DFT results

HSE predicts that Li2ZrBr6 (space group Fddd) has a theoretical bandgap energy of 3.9 eV.
HSE predicts that I2 In1 Tl1 (space group Pmma) has a theoretical bandgap energy of 1.9 eV.
r²SCAN predicts that kieserite (MgSO<sub>4</sub>·H<sub>2</sub>O) has a theoretical bandgap energy of 6.5 eV.
GW (G₀W₀@r²SCAN) predicts that Na(HF)<sub>2</sub>F·H<sub>2</sub>O (space group Cc) (start: r²SCAN) has a theoretical bandgap energy of 11.2 eV.
r²SCAN+D4 predicts that Cl4 I3 Sb1 Ti1 (space group P-3) has a theoretical bandgap energy of 1.6 eV.
r²SCAN gives Ag1 Li1 O2 (space group C2/m) a theoretical bandgap energy of 0.8 eV.
HSE predicts that In1 Na1 P2 Rb2 (space group Ibam) has a theoretical bandgap energy of 1.7 eV.
HSE06+D3 predicts that Na1 Sb1 Te2 (space group R-3m) has a theoretical bandgap energy of 1.2 eV. In the lab, Na1 Sb1 Te2 (alloy, Fm-3m) shows a band gap of 0.47 eV.
GGA-PBE gives Ge1 Lu1 V1 (space group I4/mmm) a theoretical bandgap energy of 0.0 eV.
HSE gives wolframite-type scandium tantalate a theoretical bandgap energy of 5.8 eV.
r²SCAN+U predicts that Fe1 Li2 O4 (space group R-3) has a theoretical bandgap energy of 1.9 eV.
r²SCAN+U predicts that Mn7 O9 Pb2 (space group Imm2) has a theoretical bandgap energy of 1.3 eV.
HSE predicts that Cl1 Ga1 S1 (space group Pca2<sub>1</sub>) has a theoretical bandgap energy of 4.5 eV.
HSE predicts that Ba1 S3 Sr2 (space group P6<sub>3</sub>/mmc) has a theoretical bandgap energy of 3.2 eV.
r²SCAN predicts that LiNbO2 (space group P-6m2) has a theoretical bandgap energy of 1.7 eV.
HSE predicts that LiY2CuSe4 (space group R3m) has a theoretical bandgap energy of 1.9 eV.